Computed values

ordered Ta$_{0.5}$Nb$_{0.5}$P (Cm, #8), neutral phosphorus-site vacancy (site 2 of 6), 36-atom cell, from the pure elements / DFT (PBEsol) / defect formation enthalpy ΔH$_{f}$: 4.42 eV
WCr2Si6 (C222), (001) surface, 6.4 Å film / SevenNet-0 (machine-learned potential) / specific surface energy: 1.61 J/m^2
SrFe$_{2}$P$_{4}$O$_{14}$ (P$\bar{1}$, #2) / DFT (PBE) (remark: not the ground state) / unit cell dimension a: 4.890 Å / b-axis length: 7.196 Å / unit-cell edge length c: 8.034 Å; vs expt.: a = 4.795, b = 7.108, c = 7.83 Å (diffraction, on the paper's own axes)
PbCl2 (Fm-3m), (110) surface, 12.2 Å film / LDA (VWN) / theoretical E$_{gap}$: 3.06 eV; vs expt.: bulk PbCl2 (orthorhombic, Pnma): band gap = 4.88 eV (298 K)
InGaSSe (R3m, #160) / PET-OMAD-S+D3(BJ) (machine-learned potential) / incompressibility: 34 GPa
TiCoSi (P$\bar{6}$2m, #189), ruthenium atom occupying a cobalt lattice site, 16.7% Ru / DFT (PBEsol) / unit cell dimension a: 6.046 Å / unit-cell edge length c: 3.677 Å / mean dopant–neighbour distance over the 12 closest atoms: 2.649 Å / change in cell volume per atom: 2.096 %
Cd$_{3}$S$_{2}$Se (11$\bar{2}$0) (P3m1, #156), 6.4 Å film / HSE06@PBE / E$_{vac}$ − E$_{VBM}$: 6.45 eV
Na$_{6}$GeSe (P$\bar{6}$m2, #187) / DFT (PBE) / density of states within about 0.4 eV of the Fermi energy: 0.270 states/eV per atom
BeCdZnSe$_{3}$ (P3m1, #156) / HSE06@PBE / theoretical E$_{gap}$: 2.02 eV
GeS2 (P42/nmc) / HSE06@PBE / theoretical E$_{gap}$: 2.16 eV; vs expt.: GeS2 (amorphous): optical gap = 3.2 eV (298 K, approximate)
zinc aluminate spinel (Fd$\bar{3}$m, #227) / RPBE / atomic volume: 10.0 Å^3/atom; vs expt.: volume = 9.46 Å³/atom (diffraction)
SrCaCd$_{4}$Sb$_{4}$ (010) (C2/m, #12), 7.0 Å film / DFT (PBEsol) / specific surface energy: 0.57 J/m^2